| Compound | Symmetry | Case | Theory | Remark | Result | lab value |
|---|---|---|---|---|---|---|
| proustite (silver thioarsenite) | - | -1.2% equibiaxial strain in (0001) | TPSS | doubtful | electron effective mass m* 0.46 mₑ | - |
| beta-Ta | P42/mnm | -1% uniaxial strain along [001] | spline MEAM (force field) | - | V/N 18.5 Å³/atom | unstrained Ta (P-421m): volume 18.41 Å³/atom (diffraction) |
| InScYN3 | C2/m | C2/m site ordering, fraction of unlike pairs = 57% | SevenNet-0 (machine-learned potential) | - | ΔEf -1.14 eV/atom | - |
| Zn6MoV | P4/mmm | +1.6% equibiaxial strain in (100) | DFT (PBEsol) | - | c-axis lattice parameter 7.692 Å; crystal density 8.179 g cm⁻³; nearest-neighbor distance averaged over all atoms 2.654 Å; shortest bond length from V to its first coordination sphere 2.648 Å; distance from vanadium to the furthest atom in its first coordination sphere 2.692 Å; relative change in the (100) interplanar spacing -1.485 % | - |
| TiVSi4 | F222 | - | optB88-vdW | - | calculated electronic band gap 0.00 eV | - |
| ScGaCaN2 | R3m | - | PET-MAD-S 1.6 (machine-learned potential) | - | stiffness matrix element C44 66.37 GPa; Poisson's ratio (Hill) 0.206; isotropic aggregate VP 7.089 km s⁻¹; speed of sound (shear waves, polycrystal) 4.315 km s⁻¹; elastic-constant Debye temperature TD 588.0 K | - |
| GeBiSbTe4 | C2/m | +2% equibiaxial strain in (001) | WC | doubtful: the average over energy may be far from the value at the Fermi level itself, and can even change the other way | DOS within ~0.4 eV of EF 0.441 states/eV per atom | - |
| lead scandium niobate | P4/mmm | - | DFT (PBE) | - | ΔEf -2.41 eV/atom | - |
| NbSnSr2O6 | P4/mmm | - | SevenNet-l3i5 (machine-learned potential) | - | lowest zone-center optical phonon frequency (negative if imaginary) 44.22 cm-1 | - |
| BiFeCaSrO6 | F-43m | - | DFT (PBEsol) | not the ground state | V/N 13.1 Å³/atom | - |
| ordered Sn0.5Si0.5O2 | C2 | +1.2% equibiaxial strain in (010) | HSE06@PBE | - | calculated electronic band gap 4.08 eV | - |
| ordered Hf0.25Ti0.75Si | Pmmm | under 5 GPa pressure | DFT (PBEsol) | - | V/N 14.4 Å³/atom | - |
| Cs2SiS4 | C2/m | - | DFT (PBEsol) | - | ΔEf -1.04 eV/atom | - |
| ordered InTa0.5Nb0.5O4 | I-4m2 | - | DFT (r2SCAN) | - | calculated electronic band gap 2.91 eV | - |
| Sn2SiS4 | P2_1/c | +4.5% [010] uniaxial strain | HSE06@PBE | - | calculated direct gap Eg,dir 2.716 eV | unstrained Sn2SiS4 (monoclinic, P21/c): band gap 2.0 eV |
| VTi3Hf2N6 | Cm | - | PET-OMAD-S (machine-learned potential) | without LO-TO splitting | ω_max(Γ) 689 cm-1 | - |
| InGaSbBi | R3m | - | DFT (PBE) | - | DOS within ~0.2 eV of EF 0.097 states/eV per atom | - |
| cubic indium(III) nitride | - | under 3 GPa pressure | GFN1-xTB (tight binding) | - | B0 91 GPa | InN (wurtzite, P63mc) at ambient pressure: bulk modulus 144 GPa (X-ray diffraction) |
| Pb2MgS2Se | P3m1 | - | DFT (PBEsol) | - | electron effective mass m* 0.25 mₑ | - |
| Si2CO6 | C2 | under 2.5 GPa pressure | MACE-MPA-0 (machine-learned potential) | - | V/N 10.4 Å³/atom | - |
| ordered In0.5Al0.5BP2 | Amm2 | +1% [001] uniaxial strain | DFT (PBE) | doubtful | electron effective mass m* 0.51 mₑ | - |
| Nb3HfO8 | Immm | - | MACE-MPA-0 (machine-learned potential) | - | ΔEf -2.83 eV/atom | - |
| Si2GeO6 | C2 | +0.75% [100] uniaxial strain | DFT (PBE) | - | V/N 13.7 Å³/atom | - |
| 1T-HfS2 | P-3m1 | - | PBE+D3(BJ) | - | crystal density 6.204 g cm⁻³; nearest-neighbor distance averaged over all atoms 2.541 Å; a-axis length 3.606 Å; c-axis lattice parameter 5.767 Å; mean distance between the sulfur site and the 3 closest atoms 2.541 Å | density 6.03 g/cm³, a = 3.62, c = 5.82 Å (CdI2 type) |
| CrMo2N3 | R-3c | - | DFT (PBEsol) | - | V/N 9.2 Å³/atom | - |
| molybdenum disulphide | - | sheet, -1.6% in-plane uniaxial strain perpendicular to the shortest lattice vector | DFT (LDA) | - | strain-induced change in total energy 3.207 meV per atom; uniaxial stress (tension positive) -2.308 N/m | - |
| BFO | R3c | -0.5% equibiaxial strain in (0001) | WC | not the ground state | magnetic moment per atom 0.62 μ_B/atom | BiFeO3 (perovskite): saturation moment per atom 0.01 μB (in a saturating field, 5 K, weak ferromagnetism of canted antiferromagnet, epitaxial film, SQUID magnetometry) |
| InTaPI | - | sheet | DFT (PBE) | doubtful | E_vac − EF 3.27 eV | - |
| orthorhombic barium indate | - | +1% [100] uniaxial strain | DFT (PBEsol) | doubtful | hole conductivity effective mass (directional harmonic mean) 0.704 mₑ | - |
| CsCl-type TiCo | - | - | revPBE | - | DOS within ~0.2 eV of EF 0.812 states/eV per atom; mean Fermi velocity ⟨vF⟩ 3.573 10⁵ m/s; spin polarisation in the vicinity of the Fermi level 55.14 %; maximum site-projected spin moment 1.017 μ_B | - |
| AlCu3Ni | R3m | lattice parameters set to AgCu3Al values | DFT (PBE) | - | nearest-neighbor distance averaged over all atoms 2.637 Å; mean distance between the nickel site and the 12 closest atoms 2.677 Å | - |
| ordered ZnSn0.5Si0.5O3 | R3 | +1% equibiaxial strain in (0001) | DFT (PBE) | - | a-axis length 5.186 Å; c-axis lattice parameter 13.88 Å; crystal density 5.755 g cm⁻³; nearest-neighbor distance averaged over all atoms 1.899 Å; shortest bond length from Si to its first coordination sphere 1.800 Å; distance from silicon to the furthest atom in its first coordination sphere 1.884 Å | - |